2H-CSi (P6_3mc, no. 186) (-2.25% uniaxial strain along [11-20]) was studied in PBEsol, where its atomic volume equals 10.2 A^3/atom. In experiments on unstrained CSi (P63mc), the volume is 10.34 Å³/atom (diffraction). Mg2PbPt (P6_3/mmc, no. 194) (at 0.5 GPa) was studied in WC, where its atomic volume equals 20.7 A^3/atom. Within PBE, wurtzite ZnTe (P63mc) (+2.4% biaxial strain in the (0001) plane) is found to have an atomic volume of 30.6 A^3/atom. When unstrained ZnTe (P63mc) is measured, the volume is 27.59 Å³/atom (diffraction). Within MACE-MPA-0 (machine-learned potential), GeSn (Imm2, no. 44) (+2% uniaxial strain along [010]) is found to have an atomic volume of 29.3 A^3/atom. Within PET-OMat-S (machine-learned potential), O4TiV (I-4m2, no. 119) (started as I-4m2) is found to have an atomic volume of 11.6 A^3/atom. Within PET-OMat-S (machine-learned potential), Fe2Ni4PdPt (Pmm2, no. 25) is found to have an atomic volume of 12.3 A^3/atom. Within PBEsol, Pb3S2Se (P-3m1, no. 164) (+0.75% uniaxial strain along [0001]) is found to have an atomic volume of 26.6 A^3/atom. Within WC, TiGe2N4 (R3m) is found to have an atomic volume of 10.6 A^3/atom.